Simulation summary

According to PBEsol, rhombohedral La2Rh in No. 166 (remark: doubtful: it relaxed to a cell whose proportions differ from the given one's by over 8%; without LO-TO splitting) has a maximum zone-center phonon frequency (no LO-TO splitting) of 134 cm-1.
At the PBEsol level, cubic Mo6PtRh in No. 200 (remark: doubtful) shows a DOS near E_F (about ±0.2 eV) of 1.114 states/eV per atom.
At the PBEsol level, Cd2Si2PSbAs2 in C2 shows a polycrystalline longitudinal sound velocity of 4.640 km/s, a speed of sound (shear waves, polycrystal) of 2.502 km/s and a θ_D from elastic constants of 287.1 K.
According to SevenNet-l3i5+D3(BJ) (machine-learned potential), tetragonal S4SnZn2 in No. 82 has a formation enthalpy of -0.68 eV/atom.
According to HSE06, monoclinic As3B2Ga2N in No. 8 (remark: without LO-TO splitting) has a maximum zone-center phonon frequency (no LO-TO splitting) of 734 cm-1.
According to PBEsol, rhombohedral AsAuBa2 in No. 166 (remark: doubtful) has a mean electronic dielectric constant ε_∞ of 13.23, a mean phonon thermal conductivity κ_ph at a temperature of 300 K of 1.175 W m⁻¹ K⁻¹, an in-plane (⊥ c) lattice thermal conductivity at room temperature of 1.233 W m⁻¹ K⁻¹, a κ_L along the c axis at room temperature of 1.058 W m⁻¹ K⁻¹, an isotropic average of the lattice thermal conductivity tensor at room temperature in the absence of isotopic disorder of 1.175 W m⁻¹ K⁻¹ and a long-wavelength index of refraction (isotropic average) of 3.637.
According to PBEsol, cubic FeSbV has a mean atomic volume of 15.6 Å³/atom.
At the LDA level, monoclinic Bi2Se3 (bismuth selenide) in No. 12 shows a mean atomic volume of 27.3 Å³/atom. Measurements on Bi2Se3 (R-3m) find a volume of 28.38 Å³/atom (diffraction).
At the rSCAN level, orthorhombic NiRuZnZr in No. 47 shows a DOS near E_F (about ±0.2 eV) of 0.197 states/eV per atom and a mean magnitude of the group velocity on the Fermi surface of 4.688 10⁵ m/s.
At the rev-vdW-DF2 level, triclinic Cl3F3RaSn in No. 1 (remark: doubtful) shows a reciprocal of the direction-averaged inverse hole effective mass of 6.190 m0.
At the MACE-MPA-0 (machine-learned potential) level, monoclinic ordered Pb2BeS1.5Se1.5 in No. 12 shows a frequency of the lowest Γ-point optical mode (negative values denote imaginary frequencies) of 13.94 cm-1.
At the PBEsol level, rhombohedral ordered Mg0.5Zn0.5S0.5Se0.5 in No. 160 (+3% biaxial strain in the (10-10) plane, other dimensions held) (remark: doubtful) shows a static dielectric constant κ of 9.3.
According to HSE06, YHfInGa in F-43m has a DOS near E_F (about ±0.2 eV) of 0.863 states/eV per atom and a mean magnitude of the group velocity on the Fermi surface of 4.035 10⁵ m/s.
At the LDA level, B2 nickel monoaluminide in No. 221 (+2% uniaxial strain along [110]) (remark: without LO-TO splitting) shows a maximum zone-center phonon frequency (no LO-TO splitting) of 316 cm-1.
According to PBEsol, InAl4P5 in R3m (+1% biaxial strain in the (0001) plane) has a mean atomic volume of 21.7 Å³/atom.
According to revTPSS, C15 Cr2Ti has a DOS near E_F (about ±0.2 eV) of 0.535 states/eV per atom.